Computed values

We ran r2SCAN, from the optical spectrum on Li₃GaGe₂ [Cmcm, orthorhombic] (wavelength: 633, thickness: 10) and found that its Drude plasma energy ħω_p is 5.97 eV.
We ran r2SCAN, from the optical spectrum on La2AcPo3 [P-3m1] and found that its Drude plasma energy ħω_p is 4.40 eV.
When LiHf₃N₄ [I4/mmm, tetragonal] is calculated with r2SCAN, from the optical spectrum, the Drude plasma energy ħω_p is 4.99 eV.
When K₃SnBi₂ [Cmcm, orthorhombic] (wavelength: 1064, thickness: 10) is calculated with r2SCAN+rVV10, from the optical spectrum, the Drude plasma energy ħω_p is 5.32 eV.
We ran r2SCAN+rVV10, from the optical spectrum on Y₅SnS₄ [I4/m, tetragonal] and found that its Drude plasma energy ħω_p is 4.45 eV.
When zirconium nitride (ZrN) [P6₃/mmc, hexagonal] is calculated with r2SCAN+rVV10, from the optical spectrum, the Drude plasma energy ħω_p is 4.67 eV. When ZrN (Fm-3m) is measured, the plasma energy is 8.07 eV (at room temperature, by spectroscopic ellipsometry, on an epitaxial film).
When Nd14Bi6O15 [P-4m2] is calculated with r2SCAN, from the optical spectrum, the Drude plasma energy ħω_p is 4.15 eV.
We ran r2SCAN+rVV10, from the optical spectrum on platinum sesquisulfide (Pt₂S₃) [R3̄m, rhombohedral] and found that its Drude plasma energy ħω_p is 2.74 eV.